DFT results

## Rh3Zn2Bi in P-3m1
r2SCAN-L results
volume: 15.7 Å³/atom

## AgAlO2 in P63/mmc, +2.4% biaxial strain in the (11-20) plane
MS0 results
volume: 11.4 Å³/atom
expt.: unstrained AgAlO2 (P63/mmc): volume = 11.09 Å³/atom (diffraction)

## orthorhombic Hf₂Zr₄FeSn₂ intermetallic in Amm2, orthorhombic
r²SCAN results
volume: 21.1 Å³/atom

## Cr2TiTe2Se2 in Cm, -1% uniaxial strain along [100]
GGA-PBEsol results
volume: 20.8 Å³/atom

## wurtzite-stannite Cu₂ZnSiSe₄, +2% biaxial strain in the (010) plane
HSE06 results
volume: 22.0 Å³/atom

## Ge2Bi2Te5 in Cm
MACE-MPA-0 (machine-learned potential) results
volume: 33.7 Å³/atom

## monoclinic Ag₂AuSb₄ (silver gold antimonide) in C2/m, monoclinic, +0.5% biaxial strain in the (001) plane
GGA-PBEsol results
volume: 24.3 Å³/atom

## orthorhombic Ba₃BiAs₄ (barium bismuth arsenide) in Immm, orthorhombic, +0.75% uniaxial strain along [001]
SevenNet-l3i5 (machine-learned potential) results
volume: 34.2 Å³/atom

## orthorhombic SrCaSe₄ (strontium calcium selenide) in Cmmm, orthorhombic
SevenNet-l3i5 (machine-learned potential) results
volume: 28.7 Å³/atom

## Sr2BiTaO6 in Fm-3m
SevenNet-l3i5 (machine-learned potential) results
volume: 15.8 Å³/atom

## trigonal NaCuCdS₂ (sodium copper cadmium sulfide) in P3m1, trigonal, at 6 GPa
GGA-PBEsol results
volume: 17.7 Å³/atom

## rhombohedral MgTi₃Ru₄ intermetallic in R3̄m, rhombohedral
GGA-PBEsol results
volume: 14.2 Å³/atom

## cubic RhNiAl₂ intermetallic in Fm3̄m, cubic
HSE06 results
volume: 12.6 Å³/atom

## HfNi4Zn2Ge in P4/mmm
r²SCAN results
volume: 12.8 Å³/atom

## trigonal PbCdSnTe₃ (lead cadmium tin telluride) in P3m1, trigonal, +2.4% biaxial strain in the (0001) plane
r²SCAN results
volume: 32.4 Å³/atom

## cubic CoIrAl intermetallic in F4̄3m, cubic
SOGGA results
volume: 15.3 Å³/atom

## In5Ga3Te4Se4 in P3m1, at 6 GPa
HSE06+D3 results
volume: 26.5 Å³/atom

## tetragonal SrPd₂Sn₂ intermetallic in P4/nmm, tetragonal
HISS results
volume: 23.1 Å³/atom

## monoclinic Cl2 Co1 F2 Na2 in C2/m, monoclinic, spins parallel
GGA-PBEsol results
volume: 16.7 Å³/atom

## D019 V₃Sn in P6₃/mmc, hexagonal, -1.5% biaxial strain in the (0001) plane
r²SCAN results
volume: 15.1 Å³/atom
expt.: unstrained V3Sn (P63/mmc): volume = 15.99 Å³/atom (diffraction)

## cubic Be₅Fe intermetallic in F4̄3m, cubic, no spin
r²SCAN results
volume: 8.2 Å³/atom

## TaNb3Au8 in Immm
SevenNet-0 (machine-learned potential) results
volume: 17.7 Å³/atom

## monoclinic Ge1 Hf3 Si1 Ta1 in C2, monoclinic
r²SCAN results
volume: 18.1 Å³/atom

## tetragonal Ag₂AlGaSe₄ (silver aluminum gallium selenide) in I4̄, tetragonal, -0.8% biaxial strain in the (001) plane
PET-MAD-S 1.6 (machine-learned potential) results
volume: 24.6 Å³/atom